{"compound": "Au1 Zn3", "space_group": "Fm-3m, #225", "expt.": "Au1 Zn3 (Pm-3n): volume = 15.43 Å³/atom (diffraction)", "method": "PBEsol", "volume per atom [A^3/atom]": 14.7}
{"compound": "half-Heusler ScAuSn", "space_group": "F-43m", "method": "HSE06", "calculated energy gap [eV]": 0.58}
{"compound": "MgZnO2", "space_group": "P-4m2", "system": "+0.8% biaxial strain in the (100) plane", "method": "r2SCAN", "volume per atom [A^3/atom]": 11.9}
{"compound": "B2 YZn", "expt.": "C44 = 47.3 GPa (single crystal, single-crystal measurement), Debye temperature = 306.8 K (single crystal, from elastic constants, single-crystal elastic constants)", "method": "PBEsol", "elastic stiffness constant C44 [GPa]": 46.75, "Poisson's ratio νH in the Hill approximation": 0.277, "longitudinal wave velocity of the polycrystalline aggregate [km s⁻¹]": 4.360, "speed of sound (shear waves, polycrystal) [km s⁻¹]": 2.420, "elastic Debye temperature θD [K]": 287.3}
{"compound": "Li3Au", "space_group": "Fm-3m", "method": "PBEsol", "ΔHf [eV/atom]": -0.37}
{"compound": "MgSiO3 (magnesium metasilicate)", "space_group": "R-3c, #167", "expt.": "MgSiO3 (R-3): highest zone-centre phonon = 802 cm⁻¹ (powder, 293 K, Raman spectroscopy)", "method": "MACE-MPA-0+D3(BJ) (machine-learned potential)", "remark": "without LO-TO splitting", "highest Γ-point phonon frequency [cm-1]": 1029}
{"compound": "Na4Cl3F", "space_group": "Pm-3m", "method": "PBEsol", "density [g/cc]": 2.243, "average distance from each atom to its closest neighbor [Å]": 2.719, "lattice parameter along the a axis [Å]": 5.439, "average distance between Cl and its 6 nearest neighbours [Å]": 2.719, "average distance between F and its 6 nearest neighbours [Å]": 2.719}
{"compound": "Ga1 Nb1 Rh1 Ru1", "space_group": "P4mm, #99", "method": "WC", "average DOS within approximately ±0.2 eV of the Fermi level [states/eV per atom]": 0.689, "average vF [10⁵ m/s]": 3.814}
{"compound": "B2 MgAg", "system": "on the lattice of MgHg", "method": "PBEsol", "average DOS within approximately ±0.2 eV of the Fermi level [states/eV per atom]": 0.302, "average vF [10⁵ m/s]": 12.40}
{"compound": "α-Zr", "space_group": "P63/mmc", "expt.": "volume = 23.28 Å³/atom (diffraction)", "method": "PBE", "volume per atom [A^3/atom]": 23.4}
{"compound": "Ag2 Au1 Sn1", "space_group": "P-6m2, #187", "method": "PET-OMat-S (machine-learned potential)", "ΔHf [eV/atom]": 0.04}
{"compound": "B2 IrAl", "space_group": "Pm-3m, #221", "method": "PBEsol", "remark": "doubtful", "average DOS within approximately ±0.2 eV of the Fermi level [states/eV per atom]": 0.266, "average vF [10⁵ m/s]": 4.583}
{"compound": "rock-salt BaSe", "space_group": "Fm-3m", "expt.": "volume = 35.94 Å³/atom (diffraction)", "method": "PBE", "volume per atom [A^3/atom]": 37.2}
{"compound": "chalcopyrite lithium gallium ditelluride", "expt.": "highest zone-centre phonon = 340 cm⁻¹ (Raman and infrared spectra)", "method": "PET-OMAD-S (machine-learned potential)", "remark": "without LO-TO splitting", "highest Γ-point phonon frequency [cm-1]": 325}
{"compound": "Ni1 Zr2", "space_group": "I4/mcm, #140", "method": "r2SCAN", "electrical resistivity at 300 K [micro-ohm cm]": 83.8}
{"compound": "SrCd", "space_group": "Pm-3m", "system": "+1.12% shear strain between [001] and [110]", "method": "PBEsol", "electron-phonon coupling constant λ": 0.342, "electron mean free path λ (300 K) [nm]": 7.923}
{"compound": "Ag1 Rh3", "space_group": "Pm-3m, #221", "method": "rSCAN", "remark": "doubtful", "average DOS within approximately ±0.4 eV of the Fermi level [states/eV per atom]": 1.484}
{"compound": "MAX-phase niobium gallium carbide", "method": "PBEsol", "average DOS within approximately ±0.2 eV of the Fermi level [states/eV per atom]": 0.426}
{"compound": "CsCl-type TiRu", "method": "r2SCAN", "electrical resistivity at 300 K [micro-ohm cm]": 5.3}
{"compound": "B3 In1 P4", "space_group": "P-43m, #215", "method": "PBEsol", "volume per atom [A^3/atom]": 14.6}
{"compound": "wurtzite CdS", "space_group": "P63mc", "expt.": "shear modulus = 15 GPa (hexagonal, 293 K, polycrystal average from single-crystal data), Young's modulus = 42 GPa (hexagonal, 293 K, polycrystal average from single-crystal data), C11 = 90.7 GPa, C12 = 54 GPa, C13 = 46.2 GPa (single crystal, 298 K)", "method": "PBE", "Hill shear modulus [GPa]": 17.18, "Young's modulus E in the Hill approximation [GPa]": 46.57, "elastic stiffness constant C11 [GPa]": 78.09, "elastic stiffness constant C12 [GPa]": 44.78, "elastic stiffness constant C13 [GPa]": 37.58}
{"compound": "Pt (platinum)", "space_group": "Fm-3m, #225", "method": "LDA", "average DOS within approximately ±0.2 eV of the Fermi level [states/eV per atom]": 1.737, "average vF [10⁵ m/s]": 4.408}
{"compound": "Be1 S2 Zn1", "space_group": "P3m1, #156", "method": "PET-MAD-S 1.6 (machine-learned potential)", "elastic stiffness constant C44 [GPa]": 38.82, "Poisson's ratio νH in the Hill approximation": 0.270, "longitudinal wave velocity of the polycrystalline aggregate [km s⁻¹]": 6.524, "speed of sound (shear waves, polycrystal) [km s⁻¹]": 3.662, "elastic Debye temperature θD [K]": 471.7}
{"compound": "Pt1 Ru3", "space_group": "P-6m2, #187", "system": "on the lattice of Ru3Cu", "method": "PBE", "average DOS within approximately ±0.2 eV of the Fermi level [states/eV per atom]": 0.754, "average vF [10⁵ m/s]": 5.274}